crystal  space group  system  functional  remark  calculated band gap [eV]  expt.
Ta5Mo  C2/m  (100) surface, 9.8 Å film  HSE12  -  0.00  -
Ti4CrGe3  I4/mcm  (101) surface, 4.4 Å film  HSE12s  -  0.00  -
CsClF6  R-3  (11-20) surface, 11.8 Å film  DFT-PBEsol  -  3.28  -
hexagonal Al3ZnMg3  P6_3/m, No. 176  (10-11) slab, 7.7 Å slab  hybrid DFT (HSE06)  -  0.00  -
trigonal PdCo2La6  P-31m, No. 162  (11-20) slab, 13.9 Å slab  hybrid DFT (HSE06)  -  0.00  -
orthorhombic HgCu2GeSe2Te2  Fmm2, No. 42  (110) slab, 6.0 Å slab  HSE12  -  1.47  -
rhombohedral Au3Sc4Ge  R-3m, No. 166  -  hybrid DFT (HSE06)  -  0.00  -
rhombohedral Ni2IrLa  R3m, No. 160  -  DFT (r2SCAN)  -  0.00  -
double perovskite OsFeCa2O6  -  -  hybrid DFT (HSE06)  doubtful: the run may have ended in a false, metastable or unconverged electronic or spin state  1.14  band gap 1.2 eV
InNbO4  P2/c  -  DFT (r2SCAN)  -  3.79  -
monoclinic Be4RbAs3  C2/m, No. 12  -  CAM-B3LYP  -  3.69  -
Fe3Ir  -  (100) film, about 8 Å thick ({0001} on the underlying hexagonal axes), with Ru for the outermost Fe  DFT (LDA)  -  0.00  -
monoclinic GaCuBr4  C2, No. 5  -  hybrid DFT (HSE06)  -  3.38  -
tetragonal ordered Zr0.8Ti0.2C  I4/mmm, No. 139  (110) slab, 9.2 Å slab  EV93  -  0.00  -
trigonal CrKS2  P-3m1, No. 164  -  SCAN+rVV10  -  2.01  -
BaMgAl2Si  Imm2  -  SCAN+rVV10  -  0.00  -
cubic TiS2  Fd-3m, No. 227  -  DFT (LDA)  -  0.00  TiS2 (C6 (CdI2 type), P-3m1): optical gap 0.7 eV (298 K, near-stoichiometric, slightly Ti-rich)
trigonal NiPdCo4  P3m1, No. 156  (11-20) slab, 7.6 Å slab  SOGGA  -  0.00  -
tetragonal Ag4Pd5Pt  P4/mmm, No. 123  (110) slab, 7.9 Å slab  DFT (r2SCAN)  -  0.00  -
orthorhombic TlNa4I5  Immm, No. 71  -  MS-B86bl  -  3.41  -
full-Heusler Mn2TiGe  Fm-3m, No. 225  (110) slab, 6.1 Å slab  DFT (r2SCAN)  doubtful  0.00  -
monoclinic ordered In0.6Al0.4P0.6Sb0.4  Cm, No. 8  (010) slab, 8.4 Å slab  hybrid DFT (HSE06)  -  1.76  -
Ni3Sn-type AlLa3  P6_3/mmc, No. 194  (0001) slab, 5.4 Å slab  r2SCAN+SOC  -  0.00  bulk AlLa3 (P63/mmc): band gap 0 eV (a metal, no gap)
triclinic Pb2SnO4  P1, No. 1  -  M06-HF  -  8.85  -
tetragonal MnBa2O4  I4/mmm, No. 139  (001) slab, 13.1 Å slab  PBEsol+DMFT  not the ground state  0.94  -
rhombohedral CoFeMn2  R3m, No. 160  (11-20) slab, 4.9 Å slab  HSEsol  -  0.00  -
cubic Cu4AuZr  F-43m, No. 216  -  DFT-PBEsol  -  0.00  -
tetragonal RbF2  I4/mmm, No. 139  -  BEEF-vdW  -  0.00  -
PdMgSr  -  (100) thin film, ~8 Å thick, outermost Pd replaced by Si  HISS  -  0.00  -
orthorhombic Nb2ZrC2  Immm, No. 71  (100) slab, 6.4 Å slab  HSEsol  -  0.00  -
monoclinic AlAu2Ca2  C2/c, No. 15  (100) slab, 4.9 Å slab  DFT-PBEsol  -  0.00  -
monoclinic ordered HfS1.5Se0.5  Pm, No. 6  2D slab, 2-layer  r2SCAN+rVV10  -  1.22  -